Computed values

Compound & Space group & measured & Functional & Remark & Result \\
\hline
YScBN3 & Imm2 & - & r2SCAN & doubtful: it includes the strain energy of another functional's geometry & ΔE$_f$ -0.97 eV per atom \\
Sn & Fm-3m & Sn (I41/amd): volume = 27.06 Å³/atom (298 K, diffraction) & CHGNet 0.3.0 (machine-learned potential) & - & average volume per atom 28.1 A^3/atom \\